DFT results

Compound; Symmetry; System; measured; Theory; Remark; Result
trigonal Al4Ga2As3Sb3; P3m1; -; -; HSE06; -; "calculated smallest direct gap 0.579 eV; median energy of the optical transitions 4.514 eV"
monoclinic In3Ga3P2Sb4; Cm; +3% biaxial strain in the (001) plane; -; r2SCAN; doubtful: the gap is so narrow that the bands may be crossed or inverted; calculated smallest direct gap 0.117 eV
SiO2; P6222; -; SiO2 (P42/mnm): optical gap = 8.75 eV (single crystal, 290 K, optical absorption threshold); HSE06@PBE; -; calculated smallest direct gap 7.638 eV
monoclinic Ta2ZnO6; C2; +2.4% biaxial strain in the (001) plane; unstrained Ta2ZnO6 (Pbcn): band gap = 4.36 eV; mBEEF; -; calculated smallest direct gap 4.262 eV